1. yttrium aluminum silicide (YAlSi$_2$) (space group P$\bar{3}$m1), (10$\bar{1}$1) surface plane, film 13.5 angstroms in thickness: DFT (PBEsol) (remark: doubtful) density of states within about 0.2 eV of the Fermi level 0.426 states/eV per atom
2. double perovskite Ca$_2$NiWO$_6$, Mn-for-Ni substitution, 1 of 4 replaced: r2SCAN meta-GGA net spin moment of the cell 11 μB, largest spin moment on one atom 4.219 μB
3. Ca3Mn2O7 (space group Cmc21): r2SCAN meta-GGA (remark: not the ground state) lattice constant a 19.31 Å, lattice constant b 5.241 Å, lattice constant c 5.248 Å; vs experimental value: a = 19.418, b = 5.242, c = 5.235 Å (298 K, diffraction, on the paper's own axes)
4. Hf4ZrTiN6 (space group P-1): DFT (PBEsol) density of states within about 0.4 eV of the Fermi level 0.328 states/eV per atom
5. titanium niobium nitride (TiNb$_2$N$_3$) (space group P$\bar{6}$m2), P-for-N substitution (next to 6 Nb), 1 of 12 replaced: r2SCAN meta-GGA density of states within about 0.4 eV of the Fermi level 0.415 states/eV per atom
6. CdHgSSe (space group Pm), Sb-for-Cd substitution (site 1 of 2), 1 of 8 replaced: r2SCAN+rVV10 substitution energy 2.6 eV
7. ordered In$_{0.25}$Al$_{0.75}$P (010) surface (space group Cm), film 5.9 angstroms in thickness: HSE06 hybrid DFT electron affinity 4.2 eV
8. Pt$_2$S$_2$SeTe (space group P2/m), neutral antisite Pt on the Te sublattice, 24-atom supercell, elemental reference states: r2SCAN meta-GGA (remark: doubtful: it includes the strain energy of another functional's geometry) formation energy 0.6 eV
9. intermetallic MgAu$_4$Zn$_2$Al (10$\bar{1}$0) surface (space group R$\bar{3}$m), film 3.9 angstroms in thickness: HSE06 hybrid DFT work function 4.2 eV
10. iron cobalt boride (FeCo$_2$B), (010) thin film, approximately 10 Å thick, with Pd on the outermost Co sites: r2SCAN meta-GGA magnetic moment 1.2 μB per atom
11. K2Ca2PAs (space group P4mm), neutral H interstitial, 24-atom cell, from the pure elements: DFT (PBEsol) formation energy 1.1 eV
12. intermetallic CaMg$_2$Rh (space group Pnma), Al-for-Mg substitution, 1 of 16 replaced: r2SCAN meta-GGA density of states within about 0.4 eV of the Fermi level 0.472 states/eV per atom
13. alpha-B: HSE06 hybrid DFT calculated widest gap near the Fermi level 2.031 eV, calculated gap between filled and empty levels 2.031 eV; vs experimental value: B (phase not stated): band gap 1.55 eV (298 K)
14. TiNb$_3$C$_2$N$_2$ (space group I4/mmm), neutral N self-interstitial, 32-atom supercell, elemental reference states: rev-vdW-DF2 (remark: doubtful: it includes the strain energy of another functional's geometry) formation energy 3.3 eV
15. intermetallic Sr$_4$Zn (space group Pm$\bar{3}$m), Ga-for-Zn substitution, 1 of 8 replaced: DFT (PBEsol) substitution energy -0.4 eV
16. CsAg3Br6 (space group P1), neutral Br vacancy (site 6 of 6), 30-atom cell, from the pure elements: MACE-MPA-0+D3(BJ) (machine-learned potential) formation energy 0.5 eV